DFT results

HfSn4Se10 (P-3m1), +1% biaxial strain in the (0001) plane | CHGNet 0.3.0+D3(BJ) (machine-learned potential) | cell volume per atom 25 A^3/atom
rock-salt GaP (Fm-3m) | HSE06 | cell volume per atom 17 A^3/atom [experimental value: GaP (F-43m): volume = 20.24 Å³/atom (diffraction)]
NaBa2Sr2B3N6 (Fmmm) | revTPSS | cell volume per atom 16 A^3/atom
tetragonal niobium ruthenium silicide (NbRu5Si4) (P4/mmm) | HSE06 | cell volume per atom 13 A^3/atom